Q: What does PBEsol give for Ni3Fe intermetallic (I4/mmm, tetragonal) (fixed Ni3Sn cell)?
A: The elastic modulus C12 is 46.14 GPa, the elastic modulus C13 is 77.30 GPa, the elastic modulus C33 is 144.7 GPa, the elastic modulus C44 is 88.58 GPa, the largest atomic spin magnetic moment is 3.010 Bohr magnetons and the Poisson's ratio νH in the Hill approximation is 0.235.
In the lab, unstrained Ni3Fe (Pm-3m) shows an ordered moment of 2.97 μB (for Fe, neutron diffraction).

Task: estimate the r2SCAN result for CrCu2Pd intermetallic (Fm-3m, cubic) (remark: not the ground state).
Answer: elastic modulus C12 140.4 GPa, elastic modulus C44 97.35 GPa, largest atomic spin magnetic moment 3.809 Bohr magnetons and Poisson's ratio νH in the Hill approximation 0.390

Task: estimate the PBEsol result for HfMnIrRh intermetallic (F-43m, cubic).
Answer: elastic modulus C12 189.5 GPa, elastic modulus C44 111.5 GPa, largest atomic spin magnetic moment 3.780 Bohr magnetons, Poisson's ratio νH in the Hill approximation 0.353, polycrystalline longitudinal sound velocity 4.603 km/s and polycrystalline shear wave velocity 2.194 km/s

Q: What does r2SCAN give for MnCo2Zn intermetallic (Fm-3m, cubic)?
A: The elastic modulus C12 is 115.6 GPa, the elastic modulus C44 is 134.6 GPa, the largest atomic spin magnetic moment is 3.173 Bohr magnetons and the Poisson's ratio νH in the Hill approximation is 0.270.

Q: What does r2SCAN give for MgMn2C (R3m)?
A: The elastic modulus C12 is 75.27 GPa, the elastic modulus C13 is 31.32 GPa, the elastic modulus C33 is 197.7 GPa, the elastic modulus C44 is 62.78 GPa, the largest atomic spin magnetic moment is 2.609 Bohr magnetons and the Poisson's ratio νH in the Hill approximation is 0.203.

Task: estimate the r2SCAN result for iron palladium sulfide (FePdS2) (P-6m2, hexagonal).
Answer: elastic modulus C12 49.24 GPa, elastic modulus C13 57.25 GPa, elastic modulus C33 388.6 GPa, elastic modulus C44 26.84 GPa, largest atomic spin magnetic moment 2.581 Bohr magnetons and Poisson's ratio νH in the Hill approximation 0.306

Q: What does PBEsol give for BaCoCu2 (R-3m)?
A: The elastic modulus C12 is 53.44 GPa, the elastic modulus C13 is 17.17 GPa, the elastic modulus C33 is 108.6 GPa, the elastic modulus C44 is 7.97 GPa, the largest atomic spin magnetic moment is 1.072 Bohr magnetons and the Poisson's ratio νH in the Hill approximation is 0.327.